compound & space group & system & theory & remark & result & experiment \\
\hline
MnC18N5H16O4 & P-1 & +4.5% uniaxial strain along [001] & r2SCAN & - & largest spin moment on one atom 3.645 μB & - \\
CoNi$_5$Cu$_4$ & P4/mmm & - & PBEsol & - & largest spin moment on one atom 1.651 μB & - \\
GdCuOSe & P4/nmm & - & PBEsol+SOC & - & largest spin moment on one atom 6.720 μB; largest orbital moment on one atom, in size 0.027 μB & - \\
KCrSe$_2$ & R$\bar{3}$m & - & r2SCAN & - & largest spin moment on one atom 2.954 μB & - \\
Cs2FeBrF6 & I4/mmm & +1.2% uniaxial strain along [110] & HSE06 & - & largest spin moment on one atom 4.322 μB; energy relative to the unstrained cell 0.159 meV/atom; uniaxial stress, positive in tension 0.417 GPa & - \\
MnBAsO & Pmc2$_1$ & - & LDA & - & largest spin moment on one atom 3.843 μB & - \\
NiCO3 & R-3c & +2% uniaxial strain along [1-100], other dimensions held & SCAN & not the ground state & largest spin moment on one atom 1.722 μB & NiCO3 (R-3c): ordered moment 1.9 μB (for Ni, at 4.5 K, by neutron diffraction, on a powder) \\
GdAgOSe & P4/nmm & +4.5% (001) biaxial strain & PBEsol & - & largest spin moment on one atom 6.769 μB; energy relative to the unstrained cell 30.70 meV/atom; mean in-plane stress, positive in tension 5.631 GPa & - \\